monoclinic Pb5SnS6 (P2/m, no. 10), (110) facet, slab thickness = 3.6 Å | r2SCAN | electron affinity χ 3.52 eV
tetragonal Nb3Au (P4/mmm, no. 123), (110) facet, slab thickness = 11.9 Å | r²SCAN+SOC | work function φ 4.43 eV
YbPt2 (Fd-3m), Ir substituting for Pt, 1 in 16 | MACE-MPA-0 (machine-learned potential) | energy of substitution 0.82 eV
4H-Ag (P63/mmc) | vdW-DF3-opt1 | electronic density of states near the Fermi level (within about 0.4 eV) 0.270 states/eV per atom
monoclinic Na4MgGe2Se6 (C2, no. 5), K-on-Na substitution (site 4 of 4), substitution level 1/8 | evGW0@r²SCAN | calculated max. energy gap near EF 3.592 eV | calculated gap between the highest occupied and lowest unoccupied levels 3.592 eV [observed: undoped Na4MgGe2Se6 (C2): band gap 2.53 eV (UV-vis-NIR diffuse reflectance)]
Hg2Zn2S3Te (Pm), Al substituting for Zn (site 2 of 4), 1 in 8 | MS0 (remark: doubtful: it includes the strain energy of another functional's geometry) | energy of substitution -0.21 eV
massicot (PbO), Ta-on-Pb substitution, substitution level 1/16 | PET-OMat-S (machine-learned potential) (remark: doubtful: it includes the strain energy of another functional's geometry) | energy of substitution -1.35 eV
CdSn2O2Br2 (C2/m) | LDA (remark: without LO-TO splitting) | highest-frequency Γ mode without LO–TO splitting 440 cm⁻¹
Ta2Nb5Co6 (R-3m) | PBEsol | K0 237 GPa
tetragonal Mn2Co (I41/amd, no. 141), (001) facet, slab thickness = 5.2 Å | HSE06 (remark: not the ground state) | electronic density of states near the Fermi level (within about 0.2 eV) 0.249 states/eV per atom | near-EF spin polarization -31.39 % | largest atomic spin magnetic moment 4.000 μB
beta-RbCrCl3 (C2/m, no. 12), (100) facet, slab thickness = 12.0 Å | r2SCAN (remark: not the ground state) | ionization potential 3.79 eV
tetragonal Sc2PtSn (P4/mmm, no. 123), (110) facet, slab thickness = 4.6 Å | optPBE-vdW | work function φ 3.92 eV
CaSnO3 (R-3), Fe substituting for Sn, 1 in 8 | r2SCAN | energy of substitution 2.24 eV
BSF (Amm2), neutral S vacancy, 24-atom cell, from the pure elements | PBEsol (remark: doubtful: it includes the strain energy of another functional's geometry) | formation energy E_f 3.84 eV
monoclinic FeCo3Pt4Ni6 (Pm, no. 6) | MACE-MPA-0 (machine-learned potential) | K0 209 GPa
RhPdNi2Ge2 (P4mm), neutral Rh vacancy, 24-atom cell, from the pure elements | HSE06 (remark: doubtful: it includes the strain energy of another functional's geometry) | formation energy E_f 1.54 eV
tetragonal TiNi2ZnAl4 (I4/mmm, no. 139), Zr-on-Ti substitution, substitution level 1/4 | r2SCAN | electronic density of states near the Fermi level (within about 0.4 eV) 0.401 states/eV per atom
tetragonal NbSiSb (P4/nmm, no. 129), (101) facet, slab thickness = 9.9 Å | r2SCAN | mean NN distance 2.676 Å | z_max − z_min of the slab's atomic positions 9.278 Å | minimum nearest-neighbour distance 2.488 Å
TiSiC2 (R3m), Hf substituting for Ti (site 2 of 2), 1 in 8 | revTPSS (remark: doubtful: it includes the strain energy of another functional's geometry) | energy of substitution 0.02 eV
monoclinic HfTiMoSi6 (P2, no. 3), Ag-on-Ti substitution, substitution level 1/4 | r²SCAN+SOC | electronic density of states near the Fermi level (within about 0.4 eV) 0.297 states/eV per atom
HgSnSe (P3m1), (11-20) surface, 8.3 Å film | HSE06 | E_surf 0.10 J m-2
tetragonal TiMoN (P4/nmm, no. 129), neutral N vacancy, 24-atom supercell | r2SCAN | electronic density of states near the Fermi level (within about 0.4 eV) 0.497 states/eV per atom
HfS2, Te substituting for S in a sheet, 1 in 24 | WC | ionization potential 6.21 eV
hexagonal Co4Ni3 (P63/m, no. 176) | PBEsol+DMFT | largest paramagnetic-state d-shell local moment at long times 0.879 μB | largest unscreened (instantaneous) d-shell local moment 1.641 μB | QP mass enhancement 2.241